Compound & Symmetry & System & Method & Remark & V/N [Å³ per atom] & measured \\
\hline
Ti3NbO8 & C2/m, #12 & -1.2% biaxial strain in the (001) plane & PET-OMat-S (machine-learned potential) & - & 11.0 & - \\
cubic AlLaO3 & - & -2.25% biaxial strain in the (001) plane & PET-MAD-S 1.6 (machine-learned potential) & - & 10.5 & unstrained AlLaO3 (Pm-3m): volume 11.11 Å³/atom (diffraction) \\
wurtzite CdS & - & - & BLYP & - & 27.7 & volume 25.12 Å³/atom (diffraction) \\
Bi2O2Se & I4/mmm, #139 & +3.6% biaxial strain in the (110) plane & GGA-PBEsol & - & 19.2 & unstrained Bi2O2Se (I4/mmm): volume 18.49 Å³/atom (diffraction) \\
HBr phase III & - & - & r²SCAN+D3(BJ) & doubtful & 22.0 & volume 23.36 Å³/atom (diffraction) \\
MnVBe & Ama2, #40 & +1% biaxial strain in the (001) plane & CHGNet 0.3.0 (machine-learned potential) & - & 10.7 & - \\
Si2GeSn & P3m1 & at 1 GPa & MACE-MPA-0 (machine-learned potential) & - & 24.4 & - \\
ZrIn2N2S2 & P-6m2, #187 & - & PET-OMAD-S (machine-learned potential) & - & 17.5 & - \\
delafossite CuScO2 & R-3m, #166 & - & r2SCAN meta-GGA & - & 12.8 & volume 12.75 Å³/atom (diffraction) \\
Ag2FBr & P4/mmm, #123 & - & DFT-LDA & - & 18.2 & - \\
GeSi2 & Cm, #8 & - & GFN1-xTB (tight binding) & - & 22.7 & - \\
klockmannite CuSe & - & - & rev-vdW-DF2 & - & 20.2 & volume 19.31 Å³/atom (diffraction) \\